monoclinic potassium hexafluoroyttrate
functional: r²SCAN+rVV10
volume per atom: 18.1 Å^3/atom

rock-salt NaCl [Fm-3m]
functional: RPBE
incompressibility: 20 GPa
experimental value: bulk modulus 24 GPa (300 K)

lead tetraborate [Pmn2_1, orthorhombic]
functional: vdW-DF3-opt2
formation energy: -2.42 eV/atom
experimental value: formation enthalpy -2858 kJ/mol (298 K)

B1 potassium fluoride
functional: RPBE
ε_inf: 1.88
experimental value: electronic permittivity 1.85

β-germanium(IV) sulfide
functional: revPBE
remark: it relaxed far from the starting structure
volume per atom: 41.0 Å^3/atom
experimental value: volume 25.78 Å³/atom (diffraction)

SrBi2O6 [P-31m]
functional: r²SCANh
computed Eg: 2.67 eV
experimental value: optical gap 1.93 eV (diffuse reflectance)

CdI2-type vanadium dichloride
functional: optB88-vdW
formation energy: -1.45 eV/atom
experimental value: formation enthalpy -108 kcal/mol (298 K)

tetragonal dimanganese antimonide
functional: B3LYP
volume per atom: 20.9 Å^3/atom
experimental value: volume 18.17 Å³/atom (diffraction)